Calculated properties

DFT (PBEsol) gives Ti$_2$NbZn (#139) a stiffness matrix element C13 of 102.9 GPa, a stiffness matrix element C33 of 188.7 GPa, a stiffness matrix element C44 of 54.60 GPa, a free-carrier plasma energy averaged over all directions of 4.121 eV, a basal-plane Drude plasma energy ħω_p of 4.021 eV and a ħω_p,c of 4.313 eV.
In the lab, CaCl2 (Pnnm) shows a volume of 28.09 Å³/atom (diffraction). r²SCAN+D3(BJ) predicts that CaCl$_2$ (#164) has a mean atomic volume of 27.5 Å3/atom.
HSE06 hybrid DFT predicts that MgZn$_3$Hg$_2$S$_5$Se (#8) has a ΔE$_f$ of -0.80 eV atom⁻¹.
MS2 predicts that LiAlCl4 (I-4) has a calculated band gap of 6.49 eV.
DFT (PBEsol) gives LuZr$_2$NbO$_8$ (#82) an effective mass of electrons of 1.94 m₀.
GAM predicts that In$_3$AlAs$_2$Sb$_2$ (#25) (+2% uniaxial deformation along [010]) has a calculated band gap of 0.00 eV.
HSE06+D3(BJ) gives 3R-NbS$_2$ (#160) (shear strain of +1.5% between the [11-20] and [0001] directions) an electronic DOS in a window of about ±0.2 eV centered on the Fermi energy of 0.698 states/eV per atom, a mean carrier speed at the Fermi energy of 3.002 10⁵ m/s, an energy difference ΔE with respect to the unstrained lattice of 0.222 meV/atom and a shear component of the stress tensor of 0.264 GPa.
HSE06 hybrid DFT gives HfZrCoNi (#38) a ΔE$_f$ of -0.27 eV atom⁻¹.
r2SCAN meta-GGA gives PbSn$_2$Te$_2$Se (#5) an a-axis lattice constant of 7.693 Å, a unit-cell edge length b of 13.76 Å, a lattice constant c of 7.729 Å and an interaxial angle β in the conventional cell of 109.8 °.
r²SCAN+D3(BJ) predicts that Hf$_2$TiSe$_4$S$_2$ (#12) (remark: doubtful: the cell and its end members may not have kept one structure) has a Hf$_2$TiS$_6$–Hf$_2$TiSe$_6$ mixing energy (C2/m endmembers as reference) of -4.099 meV/atom.
HISS gives CoSnPb (Ima2) an electronic DOS in a window of about ±0.4 eV centered on the Fermi energy of 0.359 states/eV per atom and a frequency of the highest optical mode at Γ in the computed cell of 199.1 cm⁻¹.
AM05+SOC gives RaCd$_2$P$_2$ (#164) an effective mass of electrons of 0.06 m₀.
DFT (PBEsol) predicts that Lu$_3$O$_4$Br (#123) (remark: doubtful: the cell is unstable against strain in DFT) has a stiffness matrix element C11 of 194.9 GPa, a stiffness matrix element C12 of 74.77 GPa, a stiffness matrix element C13 of 19.19 GPa, a stiffness matrix element C33 of 92.64 GPa and a stiffness matrix element C44 of -11.90 GPa.
HSE06 hybrid DFT predicts that In3Al2Sb2As3 (R3m) has a calculated direct band gap of 0.183 eV.
DFT (PBEsol) predicts that SrMgPd$_2$Zn$_2$ (#164) has a mean atomic volume of 19.6 Å3/atom.
DFT (PBEsol) gives AuNi$_2$Zn (#119) a ΔE$_f$ of -0.11 eV atom⁻¹.